Formula & Symmetry & System & Functional & Remark & Result & experimental value \\
\hline
ScZrW4 & F-43m & - & GGA-PBEsol & - & intrinsic resistivity at 300 K 18 uOhm cm & - \\
Ta₃Mo & Cmmm, #65 & - & r²SCAN & - & D(E) averaged from about 0.2 eV below to about 0.2 eV above E_F 0.988 states/eV per atom & - \\
SrCaSi & P4₂/mmc, #131 & - & SevenNet-0 (machine-learned potential) & - & single-crystal elastic constant C44 7.76 GPa; Poisson's ratio from the Hill-averaged bulk and shear moduli 0.336; speed of sound (longitudinal, polycrystalline) 4.396 km/s; polycrystalline transverse sound velocity 2.184 km/s; Θ_D (elastic) 226.4 K & - \\
Cs₂CaCdSb₂ & P4̄m2, #115 & - & mBJ & - & calculated E_gap 1.4 eV & - \\
NbRu₃ & Pmm2, #25 & - & optB88-vdW & - & D(E) averaged from about 0.2 eV below to about 0.2 eV above E_F 1.113 states/eV per atom; ⟨v_F⟩ 3.604 10⁵ m/s; energy difference ΔE with respect to the P63/mmc phase 55.78 meV/atom & - \\
K₃Na₆As₂P & Immm, #71 & (010)-plane biaxial strain: +1.5% & GGA-PBEsol & without LO-TO splitting & maximum zone-center phonon frequency (no LO-TO splitting) 203 cm-1 & - \\
magnesium germanium nitride (MgGeN₂) & R3m, #160 & uniaxially strained by -0.5% along [0001] & r²SCAN & - & lattice parameter along the a axis 3.201 angstrom; cell length c 16.07 angstrom; ρ 4.363 g/cm^3; mean nearest-neighbour distance 1.872 angstrom; minimum distance from Ge to its nearest neighbors 1.755 angstrom; distance from Ge to its farthest first-shell neighbor 1.755 angstrom & unstrained MgGeN2 (Pna21): density 4.41 g/cm³ (X-ray density, X-ray powder diffraction) \\
rutile-type zirconia & - & - & GGA-PBEsol & without LO-TO splitting & maximum zone-center phonon frequency (no LO-TO splitting) 769 cm-1 & ZrO2 (monoclinic, P21/c): highest zone-centre phonon 757 cm⁻¹ (highest Raman-active mode, Raman spectroscopy) \\
InYAl & P6₃/mmc, #194 & - & HSEsol+SOC & - & calculated E_gap 0.0 eV & - \\
TiNiSi & C2/m, #12 & - & r²SCAN+rVV10 & - & D(E) averaged from about 0.2 eV below to about 0.2 eV above E_F 0.677 states/eV per atom & - \\
AgCd₂InS₄ & I4̄2m, #121 & - & PET-MAD-S 1.6 (machine-learned potential) & without LO-TO splitting & maximum zone-center phonon frequency (no LO-TO splitting) 308 cm-1 & - \\
fcc palladium & - & - & rSCAN & - & V/N 15 Å³/atom & volume 14.71 Å³/atom (diffraction) \\